chalcopyrite CuGaTe2 in I-42d; PBE0; calculated E_gap 1.74 eV [measured: band gap = 1.24 eV (300 K, p-type)]
AlAs3BGa in P3m1, +1% biaxial strain parallel to (11-20); PBEsol; total energy per atom referenced to zero strain 2.263 meV per atom; average in-plane stress (tensile positive) 1.827 GPa
alpha-Zr in P63/mmc; PET-OMat-S (machine-learned potential); cell volume per atom 23.4 A^3/atom [measured: volume = 23.28 Å³/atom (diffraction)]
CdHg3S4 in P-43m; LDA; enthalpy of formation -0.34 eV/atom
AuCu3-type YIn3 in Pm-3m, -1.5% biaxial strain in the (001) plane; r²SCAN (remark: doubtful); average electron speed at the Fermi level 7.302 10⁵ m/s
CoPtNiAl3 in P4mm; SevenNet-l3i5 (machine-learned potential); compression modulus 181 GPa
cubic BAs in F-43m, +0.8% uniaxial strain along [001]; GW (G0W0 from PBE); calculated smallest valence-to-conduction band gap at the same k-point 4.057 eV [measured: unstrained BAs (zinc blende, F-43m): smallest direct gap = 4.12 eV (300 K, spectroscopic ellipsometry)]
zinc blende SZn, uniaxial strain ε = -3% along [001]; GW (G0W0 from PBE); calculated smallest valence-to-conduction band gap at the same k-point 3.300 eV [measured: unstrained SZn (β, F-43m): band gap = 3.6 eV (0 K)]